Simulation summary

AgRhO2 (P63/mmc) / r²SCAN+U+rVV10 / computed VBM–CBM gap 0.87 eV [measured: AgRhO2 (R-3m): optical gap 1.7 eV (the onset of absorption, at an unstated temperature, by diffuse reflectance, on a powder in KBr)]
trirutile Ta<sub>2</sub>MgO<sub>6</sub> / DD-r²SCANH with spin-orbit coupling / computed VBM–CBM gap 5.20 eV [measured: optical gap 4.28 eV (at an unstated temperature, from the absorption edge in transmission, on a single crystal)]
ZnBiRbTe<sub>3</sub> (#63) / HSE06+D3 / computed VBM–CBM gap 0.86 eV
BiTlS<sub>2</sub> (#166) / HSE06 hybrid DFT / computed VBM–CBM gap 0.83 eV [measured: band gap 0.4 eV]
ordered Mg<sub>0.5</sub>Zn<sub>0.5</sub>S (#115) / HSE06 hybrid DFT / computed VBM–CBM gap 3.81 eV
Hf<sub>3</sub>Sc<sub>4</sub>O<sub>12</sub> (#2), start: r²SCAN / GW (G₀W₀@r²SCAN) / computed VBM–CBM gap 6.71 eV
Lu<sub>31</sub>BiO<sub>64</sub> (#8) / HSE06 hybrid DFT / computed VBM–CBM gap 5.10 eV
NaCl-type LiBr / an optimally tuned hybrid with spin-orbit coupling / computed VBM–CBM gap 7.78 eV [measured: optical gap 7.2 eV (lowest absorption peak)]
Y2(SO4)3 (R-3c) / an optimally tuned hybrid with spin-orbit coupling / computed VBM–CBM gap 10.30 eV
triclinic CaGe<sub>2</sub>O<sub>5</sub> / HSE06 hybrid DFT / computed VBM–CBM gap 4.63 eV
La17Bi6GaO36 (P1) / r²SCANh / computed VBM–CBM gap 3.76 eV
Bi<sub>2</sub>Si<sub>3</sub>O<sub>9</sub> (#176) / HSE06 hybrid DFT / computed VBM–CBM gap 5.09 eV